First-principles data

Crystal	Symmetry	System	expt.	Functional	Remark	Result
β-HgS	F-43m	Co substituting for Hg, 1 in 16	HgS (F-43m): optical gap 0.54 eV (film, absorption edge from transmission and reflection)	HSE	-	theoretical maximum bandgap in the neighbourhood of the Fermi energy 0.511 eV; theoretical HOMO-LUMO gap 0.511 eV; net spin magnetization integrated over the cell 3 μ_B; largest local magnetic moment (spin contribution) 2.552 μ_B
thortveitite-type indium germanate	C2/m	Co_In center, 1 out of 6	undoped In2Ge2O7 (C2/m): band gap 4.43 eV	DD-r2SCANH	doubtful: the run may have ended in a false, metastable or unconverged electronic or spin state	theoretical maximum bandgap in the neighbourhood of the Fermi energy 4.596 eV; theoretical HOMO-LUMO gap 4.596 eV; net spin magnetization integrated over the cell 4 μ_B; largest local magnetic moment (spin contribution) 3.284 μ_B
CuCdAlTe3	Cm	Mn_Cu center, 1 out of 6	-	r²SCAN	doubtful: the moment doesn't fit the electron count, so bands are partly filled on this k-mesh	theoretical maximum bandgap in the neighbourhood of the Fermi energy 0.817 eV; theoretical HOMO-LUMO gap 0.000 eV
wurtzite MgTe	P63mc	-	band gap 3.49 eV (β, wurtzite, direct)	HSE	-	theoretical maximum bandgap in the neighbourhood of the Fermi energy 3.354 eV; theoretical HOMO-LUMO gap 3.354 eV